DFT results

Within vdW-DF-cx, rhombohedral AgBr (space group R-3m) is found to have a V/N of 26.5 Å³ per atom. Measurements on AgBr (Fm-3m) find a volume of 24.07 Å³/atom (diffraction).